Computed values

- InZnSc (F-43m): r2SCAN (remark: doubtful) resistivity at 300 K 35 μΩ cm
- Ga₆NbTi (P4/mmm): r2SCAN+rVV10 calculated band gap 0.0 eV
- Mn₂LaGe₂N (Cmmm), +1% biaxial strain in the (001) plane: PBEsol volume 15 Å³/atom
- vacancy-ordered double perovskite rubidium hexabromotitanate(IV): r2SCAN+D3(BJ) mean electronic relative permittivity 3.900, long-wavelength refractive index (mean over directions) 1.975, birefringence (extraordinary less ordinary index) 0.000
- NiCu₃Ru₄P₄ (P-43m), on the lattice of Ru4NiPd3P4: HSE06 calculated band gap 0.0 eV
- ScAlO₃ (scandium aluminate) (Pm-3m): r2SCAN hole mass (harmonic mean over directions) 0.660 m_e
- ordered LiGe₂Sb₂.₅As₀.₅ (Cm): HSE06 formation energy -0.1 eV/atom
- Cu₂ThK₂S₄ (C2/m), at 1.5 GPa: r2SCAN calculated smallest direct gap 1.236 eV [lab value: Cu2ThK2S4 (C2/m) at ambient pressure: optical gap = 2.17 eV (at an unstated temperature, by optical spectroscopy)]
- TaLuC₂ (R-3m): HSE12 calculated band gap 0.0 eV
- CrCaOTe (Pmn2₁): HSE06 density of states within about 0.4 eV of the Fermi level 0.123 states/eV per atom, spin polarisation near the Fermi level 25.38 %, largest spin moment on one atom 3.220 μB
- ZnBAlS₄ (I-4): PBEsol elastic Debye temperature 419.5 K
- Sn₂Au₃AgPd₆ (Cm): HSE06 calculated band gap 0.0 eV
- ordered Mg₀.₅Cd₀.₅S (P-4m2): PBEsol+D3(BJ) calculated smallest direct gap 2.225 eV
- LuSc₂LaO₆ (P3m1): MACE-MPA-0 (machine-learned potential) formation energy -3.6 eV/atom
- Zn₃Ir₂ (R-3m): r2SCAN+SOC volume 14 Å³/atom
- cubic perovskite BaNbO3 (Pm-3m): HISS density of states within about 0.4 eV of the Fermi level 0.218 states/eV per atom
- Al₃PAsSb (Cm): PBEsol (remark: doubtful) static dielectric constant 12
- MoWTaTi (Pmmm): PBEsol (remark: without LO-TO splitting) highest zone-center phonon 273 cm-1
- Zn₂Cd₄Se₂Te₃S (P1), +2% biaxial strain in the (100) plane, other dimensions held: r2SCAN lowest optical phonon at the zone centre (negative if imaginary) 37.82 cm⁻¹
- La₂MgSc (Pmm2): r2SCAN density of states within about 0.2 eV of the Fermi level 1.345 states/eV per atom, mean Fermi velocity 2.396 10⁵ m/s, Drude plasma energy (mean over directions) 3.320 eV, resistivity times mean free path, ρλ (mean over directions) 14.46 10⁻¹⁶ Ω m²
- BiTeF (P3m1), +1.6% uniaxial strain along [11-20]: LDA (remark: doubtful: it relaxed to a cell whose proportions differ from the given one's by over 8%) volume 23 Å³/atom
- Ba₄H₄AtCl₃ (I4mm): PBEsol hole mass (harmonic mean over directions) 0.941 m_e, shear modulus (Hill average) 12.21 GPa, Young's modulus (Hill average) 31.98 GPa, highest zone-centre vibration of the computed cell 886.7 cm⁻¹, energy of mixing from BaHAt and BaHCl in the P4/nmm structure 43.74 meV/atom, Poisson's ratio (Hill average) 0.309
- Ga₂AgTi (P4/mmm): PBEsol elastic Debye temperature 355.9 K
- wolframite-type NiMoO4 (P2/c), +2% biaxial strain in the (010) plane, other dimensions held: MACE-MPA-0 (machine-learned potential) (remark: not the ground state) energy relative to the unstrained cell 9.098 meV/atom, mean in-plane stress, positive in tension 6.253 GPa
- AlInZn (P4/nmm): PBEsol (remark: without LO-TO splitting) highest zone-center phonon 269 cm-1
- ordered Nb₂In₀.₅Al₀.₅C (P-6m2): MACE-MPA-0 (machine-learned potential) lowest optical phonon at the zone centre (negative if imaginary) 65.78 cm⁻¹
- SrV₂O₆ (strontium metavanadate) (C2/m): r2SCAN+D3(BJ)-ATM (remark: without LO-TO splitting) highest zone-center phonon 927 cm-1
- PbAg₂STe₂ (Cmc2₁): SCAN+rVV10 (remark: doubtful: it includes the strain energy of another functional's geometry) formation energy 0.0 eV/atom
- Co₃Ta₄ (P6/mmm): r2SCAN volume 14 Å³/atom
- Mo₆B₃C (Amm2): r2SCAN lowest optical phonon at the zone centre (negative if imaginary) 125.0 cm⁻¹
- ordered BaI₀.₅Cl₁.₅ (Cm): r2SCAN (remark: doubtful: it includes the strain energy of another functional's geometry) formation energy -2.7 eV/atom
- ordered Mg₀.₅Cd₂.₅Zn₂Sn (I4/mmm): r2SCAN density of states within about 0.4 eV of the Fermi level 0.324 states/eV per atom, highest zone-centre vibration of the computed cell 213.0 cm⁻¹